Calculated properties

Formula, Symmetry, Case, Method, Remark, Formation enthalpy [eV per atom], measured
M'-YTaO₄, -, -, DFT-PBEsol, -, -3.34, "formation enthalpy -2067 kJ/mol (M' monoclinic, powder, 298 K, oxide melt solution calorimetry with literature oxide enthalpies)"
CaCd2As2, P-3m1, -, WC, doubtful: it includes the strain energy of another functional's geometry, -0.63, -
tetragonal SrAg₂Sn₂, "I4/mmm, #139", -, vdW-DF2, -, -0.29, -
tetragonal Cs₃RbCl₂Br₂, "I4/mmm, #139", -, PET-OMAD-S (machine-learned potential), -, -1.93, -
FeOCl-type ZrNBr, -, -, MACE-MPA-0+D3(BJ) (machine-learned potential), -, -1.79, -
Ca4SbAsSe, P3m1, -, DFT-PBEsol, -, -1.19, -
monoclinic SnPbGeSiO₈, "P2, #3", -, DFT-PBEsol, -, -1.69, -
Ti6TaNbSi8, Cmmm, -, PET-OMAD-S (machine-learned potential), -, -0.55, -
monoclinic ordered Hf₀.₅Ti₀.₅O₂, "P2₁, #4", -, MACE-MPA-0 (machine-learned potential), -, -3.41, "HfTiO4 (orthorhombic alpha-PbO2 type, disordered, Pbcn): formation enthalpy -2034 kJ/mol (powder, 298 K, oxide-melt solution calorimetry with tabulated oxide enthalpies)"
Ni3S2, R32, -, DFT-r2SCAN, doubtful: it includes the strain energy of another functional's geometry, -0.45, "formation enthalpy -47.7 kcal/mol, or -0.414 eV/atom (298 K)"
CsCl-type CsI, Pm-3m, -, DFT-PBEsol, -, -1.72, "formation enthalpy -337 kJ/mol, or -1.75 eV/atom (298 K)"
trigonal Cu₂InGaO₄, "P3̄m1, #164", -, SevenNet-0 (machine-learned potential), -, -1.22, -
ilmenite MgSnO₃, -, -, DFT (LDA), doubtful: it includes the strain energy of another functional's geometry, -2.51, -
ThGeO4, I41/amd, -, r2SCAN+D3(BJ), -, -3.04, -
Mg3ZnSe4, P-43m, -, PET-OMAD-S (machine-learned potential), -, -1.07, -
WSnTe4, Imma, -, DFT-r2SCAN, -, -0.02, -
GeSb2Te4, R-3m, -, DFT-PBE, -, 0.00, "formation enthalpy -79.14 kJ/mol (layered tetradymite-like, 298 K, silver-saturated, extrapolated from 455-505 K, EMF of galvanic cells)"
rhombohedral Rb₂SBr₃I₃, "R3m, #160", -, DFT-PBEsol, -, -0.89, -
rhombohedral ordered Ga₀.₅Al₀.₅N, "R3̄m, #166", -, DFT-PBE, doubtful: it includes the strain energy of another functional's geometry, -0.61, -
trigonal In₂GaPAs₂, "P3m1, #156", -, DFT (LDA), doubtful: it includes the strain energy of another functional's geometry, -0.23, -
Sn2SiGeO8, Pmmm, -, PBEsol+D3(BJ), -, -1.83, -
monoclinic Re₂Mo₂S₃Se₂Te₃, "Cm, #8", -, DFT-PBE, doubtful: it includes the strain energy of another functional's geometry, -0.29, -
γ-TiAl, P4/mmm, -, PET-MAD-S 1.6 (machine-learned potential), -, -0.46, "formation enthalpy -72.7 kJ/mol, or -0.377 eV per atom"
BiGaS3, -, sheet, DFT-PBEsol, -, -0.44, -